Crystal & Symmetry & Case & Theory & Remark & Result & observed \\
\hline
HfMo2 & Fd-3m & - & PET-MAD (a learned potential that was trained on r²SCAN), at its own relaxed structure and not DFT's & - & formation enthalpy -0.2 eV atom⁻¹ & formation enthalpy = -19.2 kJ/mol (powder, high-temperature direct synthesis calorimetry) \\
1T-platinum(IV) sulfide & - & - & HSEsol & - & formation enthalpy -0.5 eV atom⁻¹ & formation enthalpy = -110.1 kJ/mol (298 K) \\
chalcopyrite CuGaTe2 & I-42d & on the r2SCAN+rVV10 structure & HLE17 & - & calculated minimum direct band gap 0.76 eV & band gap = 1.24 eV (chalcopyrite, direct) \\
zinc-blende ZnSe & F$\bar{4}$3m, #216 & - & optB86b-vdW & - & long-wavelength transverse optical (TO) phonon frequency 202 cm-1 & zone-centre TO phonon = 215 cm⁻¹ (infrared absorption maximum) \\
α-cesium chloride & - & - & HSE06 & of the electrons alone, at long wavelengths & refraction index 1.62; Δn 0.000 & refractive index = 1.644 (at 538 nm) \\
L12 PdAu$_3$ & Pm$\bar{3}$m, #221 & - & PET-OMATPES (a learned potential that was trained on r²SCAN), at its own relaxed structure and not DFT's & - & average volume per atom 17 Å3/atom & - \\
tetradymite-type Sb$_2$Te$_2$Se & - & - & optB88-vdW & - & calculated E$_g$ 0.0 eV & band gap = 0.34 eV (296 K, optical transmission) \\
beta-lithium gallium oxide & - & - & PBE0 & - & calculated minimum direct band gap 5.81 eV & optical gap = 5.6 eV (at an unstated temperature, on a sample made by ion exchange) \\
mullite-type Bi$_2$Fe$_4$O$_9$ & - & - & HSEsol & - & unit-cell parameter a 7.943 Å; lattice parameter b 8.373 Å; length of lattice vector c 5.970 Å & a = 7.905, b = 8.428, c = 6.005 Å (diffraction, on the paper's own axes) \\
FeB-type TiSi & Pnma & - & LAK & - & average volume per atom 15 Å3/atom & - \\
perovskite potassium copper trifluoride & I4/mcm, #140 & - & r²SCAN+D3 & in its own antiferromagnetic order & magnetic moment 0.0 μB/atom & - \\
spinel mercury chromium sulfide & - & - & B3LYP & - & magnetic moment 0.9 μB/atom & saturation moment per atom = 0.757 μB (spinel, 4 K) \\